Cu3BrI2 [Imm2], (100) surface, 8.5 Å film | HSE06 hybrid DFT | electron affinity: 2.84 eV
Zn3HgMgS5 [R3m] | PBE+D3 | hole mass (harmonic mean over directions): 0.502 m_e
BN [P-6m2], sheet, 2 layers | DFT-LDA (remark: doubtful) | ionization potential: 6.14 eV
AlGa4PAs4 [Imm2] | r2SCAN meta-GGA | lattice constant a: 3.981 Å | lattice constant b: 19.89 Å | lattice constant c: 5.620 Å | density: 4.749 g/cm³ | mean distance to the nearest neighbour: 2.420 Å | shortest distance between two atoms: 2.375 Å
NaHg2SI [P4/mmm] | r2SCAN meta-GGA (remark: doubtful: the cell and its end members may not have kept one structure) | energy of mixing from Na3SI and Hg3SI in the Pm-3m structure: -56.54 meV/atom
α-PbO2-type germanium oxide [Pbcn] | DFT (PBEsol) | lattice constant a: 4.321 Å | lattice constant b: 5.340 Å | lattice constant c: 4.786 Å
Ca4Zr4S7O5 [P1] | DFT (PBE) | theoretical band gap: 2.05 eV
MoN (molybdenum mononitride) [P6_3/mmc], vanadium-on-Mo substitution (site 2 of 2), 1 out of 16 | DFT-LDA | lattice constant a: 2.816 Å | lattice constant c: 11.20 Å | mean distance from the doped site to its 6 nearest neighbours: 2.138 Å | change in volume per atom: -0.813 %
CuAu-type InMg(1 1 0) surface, thickness t = 9.3 Å | DFT (PBEsol) | density of states within about 0.2 eV of the Fermi level: 0.455 states/eV per atom
MgSnN2 [P3m1], (11-20) surface, 3.4 Å film | DFT (PBEsol) | ionization potential: 5.59 eV
Ca2Si2As3Br3 [Cm] | PET-OMat-S (machine-learned potential) | formation energy: -0.69 eV/atom
C (carbon) [R-3] | non-SCC DFTB+LJ (tight binding) | volume: 5.9 Å³/atom [experimental value: C (Fd-3m): volume = 5.67 Å³/atom (323 K, diffraction)]
Ir3Ni3Pd2Si8 [Cm] | RPBE | theoretical band gap: 0.00 eV
SnSi2O6 [C2] | DFT (PBEsol) | volume: 14.1 Å³/atom
ordered Cd0.2Zn0.8S(11-20) surface [R3m], thickness t = 7.7 Å | DFT (PBEsol) | ionization potential: 6.14 eV
YKS2(11-20) surface [R-3m], thickness t = 8.1 Å | HSE06@PBE | electron affinity: 1.72 eV